Calculated properties

compound  symmetry  system  experiment  method  volume [Å³/atom]
PdRhIn2  P4/mmm  -  -  vdW-DF-cx  17.1
MgGa5O8  F-43m  -  -  r2SCAN-L  10.8
BeCdSn2Sb3As  Cm  -  -  GGA-PBEsol  29.1
Rh3Sn  I4/mmm  -  -  SevenNet-l3i5 (machine-learned potential)  15.7
BaCo2Sb2  I4/mmm  -  -  GGA-PBEsol  21.9
Au2AgIn2Sn  P-4m2  -  -  BEEF-vdW  25.2
ZrTiPd  Cmcm  -  -  optB88-vdW  18.2
Ti3Cu4  I4/mmm  +0.5% axial strain in the [001] direction  unstrained Ti3Cu4 (I4/mmm): volume 13.86 Å³/atom (diffraction)  HISS  13.8
ZrNi2Cd3  P6/mmm  -  -  r2SCAN+rVV10  17.5
Li2MgGeSe3S  P1  -  -  HSE  23.5
SnGe  R-3m  -  -  GGA-PBEsol  28.8
Te4As3PI4  P3m1  -  -  r2SCAN+D3(BJ)  31.4
titanium digermanide  I4/mmm  -  TiGe2 (Fddd): volume 15.97 Å³/atom (diffraction)  MS2  15.8
GaAl3BP5  R3m  -  -  SevenNet-l3i5 (machine-learned potential)  18.9
V2PdCu  P4/mmm  -  -  SG4  13.0
SrO2  C2/c  -  SrO2 (I4/mmm): volume 13.76 Å³/atom (diffraction)  AM05  15.2